Ba2SnTiO6 (Pmm2) was studied in r2SCAN meta-GGA, where its volume per atom equals 14 Å^3/atom.
Within PET-OMat-S (machine-learned potential), SiGe (R3m, No. 160) (+0.5% equibiaxial strain in (11-20)) is found to have a volume per atom of 22 Å^3/atom.
Within PBE+D3(BJ), W₂SeTe₃ (P3m1, No. 156) is found to have a volume per atom of 23 Å^3/atom.
Within DFT-LDA, GaAlAsSb (R3m, No. 160) is found to have a volume per atom of 25 Å^3/atom.
CdO (P4₂/mnm, No. 136) was studied in DFT-LDA, where its volume per atom equals 16 Å^3/atom. Measurements on CdO (Fm-3m) find a volume of 12.95 Å³/atom (diffraction).
Cu₂FeGeTe₄ (I-42m, No. 121) (at p = 4 GPa) was studied in PET-OMat-S (machine-learned potential), where its volume per atom equals 25 Å^3/atom.
Within CHGNet 0.3.0 (machine-learned potential), RhPt (P4/mmm) (+1.6% biaxial strain in the (110) plane) is found to have a volume per atom of 15 Å^3/atom.
Ta₂W₃N₅ (P-6m2, No. 187) was studied in DFT (PBE), where its volume per atom equals 11 Å^3/atom.
Within AM05, AuCuAl2 (P-3m1) is found to have a volume per atom of 16 Å^3/atom.
In₇GaGeSe₇ (P3m1, No. 156) was studied in rev-vdW-DF2, where its volume per atom equals 29 Å^3/atom.
Mg₂HgSeTe₂ (I-4m2, No. 119) was studied in PBEsol+D3(BJ), where its volume per atom equals 30 Å^3/atom.
TlScF₄ (P4/mmm, No. 123) (ε_[001] = +1%, uniaxial) was studied in DFT (PBEsol), where its volume per atom equals 18 Å^3/atom.